DFT-PBE gives Al5GaP6 [P31m] (-0.8% isotropic strain within the (0001) plane) a mean atomic volume of 21 A^3/atom. non-SCC DFTB (tight binding) predicts that silica [P6322] (under 2 GPa) has a mean atomic volume of 14 A^3/atom. In the lab, SiO2 (P3221) at ambient pressure shows a volume of 12.56 Å³/atom (diffraction). MACE-MPA-0 (machine-learned potential) predicts that Ga4AsSb3 [Pmm2] has a mean atomic volume of 28 A^3/atom. HSE06@PBE gives PbSnBr2I2 [Pm] (+2.4% isotropic strain within the (001) plane) a calculated VBM–CBM gap of 2.4 eV. GFN1-xTB (tight binding) predicts that β-silicon nitride ((0001) plane strained biaxially by +2.25%, remaining dimensions unchanged) has a directional harmonic mean hole mass ⟨1/mh*⟩⁻¹ of 1.820 m₀, a strain energy of 16.31 meV per atom and a ⟨σ∥⟩ (tension positive) of 9.800 GPa. DFT-PBEsol gives SrCu2As2 [P-3m1] (-1.2% isotropic strain within the (0001) plane) an average DOS within approximately ±0.2 eV of the Fermi level of 0.597 states/eV per atom, a strain energy of 1.324 meV per atom and a ⟨σ∥⟩ (tension positive) of -0.963 GPa. MACE-MPA-0+D3(BJ) (machine-learned potential) predicts that double perovskite Ba2ScTaO6 [Fm-3m] (ordered P4/mmm structure with 100% unlike-atom pairs) has a formation energy from the elements of -3.4 eV atom⁻¹. optB88-vdW gives HfNbTi2O8 [Cmm2] (under 5 GPa) a calculated VBM–CBM gap of 0.0 eV. optB86b-vdW gives GeSi3 [R3m] (under 1.5 GPa) (remark: without LO-TO splitting) a highest-frequency Γ mode without LO–TO splitting of 497 1/cm. Measurements on Si0.75Ge0.25 (diamond-type random alloy, Fd-3m) find a highest zone-centre phonon of 502 cm⁻¹ (film, 300 K, Raman scattering). hybrid DFT (HSE06) predicts that Rb3NaLi4S4 [P-43m] has a calculated min. direct gap of 3.209 eV. DFT-PBE gives BaSrF4 [P4/mmm] (remark: doubtful) a directional harmonic mean hole mass ⟨1/mh*⟩⁻¹ of 2.789 m₀. DFT-PBE predicts that half-Heusler TaFeSb [F-43m] has an effective mass of electrons of 0.35 m₀.